First-principles data

| Compound | Symmetry | System | Method | Remark | Result | measured |
|---|---|---|---|---|---|---|
| antiperovskite Mn4N | - | uniaxial strain ε = +1% along [001] | r2SCAN+rVV10 | - | volume 13 Å^3/atom | unstrained Mn4N (Pm-3m): volume = 11.57 Å³/atom (diffraction) |
| PbSnSSe | R3m | +1.6% biaxial strain in the (0001) plane | HSE06 | - | volume 27 Å^3/atom | - |
| MgAg2SiSe4 | I-42m | - | PBEsol | doubtful | εs 10 | - |
| ordered Mg0.5Zn0.5Se0.75Te0.25 | Cm | - | HSE06 | - | ΔHf -1.0 eV/atom | - |
| TiVSi2 | Pmn21 | - | PBEsol | - | density of states N(E) averaged over approximately EF ± 0.2 eV 0.649 states/eV per atom; GH 105.8 GPa; Hill Young's modulus EH 263.4 GPa; Poisson's ratio (Hill) 0.244; longitudinal sound speed in the polycrystalline material 8.148 km/s; polycrystalline transverse sound velocity 4.739 km/s | - |
| Rb3AuBr2 | I4/mmm | keeping the Rb3AuI2 lattice | DD-r2SCANH | - | theoretical direct band gap 5.017 eV | - |
| Sc3GaAl2N6 | P3m1 | - | r2SCAN+SOC | - | ΔHf -1.5 eV/atom | - |
| MgRuIrSn | F-43m | - | PBEsol+DMFT | - | highest long-lived on-site d-electron moment in the paramagnetic (PM) phase 0.061 μB; largest instantaneous d-electron local moment 1.360 μB; mass enhancement m*/m 1.113 | - |
| Zr3N4 | R-3m | - | vdW-DF-cx | - | volume 12 Å^3/atom | Zr3N4 (I-43d): volume = 10.94 Å³/atom (diffraction) |
| Nb2WB6 | R-3m | - | SCAN+rVV10 | - | volume 9 Å^3/atom | - |
| Sr2TaNO3 | Cmcm | biaxial ε∥ = -3.6%, (010) plane | r2SCAN+rVV10 | - | volume 14 Å^3/atom | - |
| CaHgO2 | R-3m | +3% uniaxial strain along [11-20] | DD-r2SCANH | - | theoretical direct band gap 5.264 eV | - |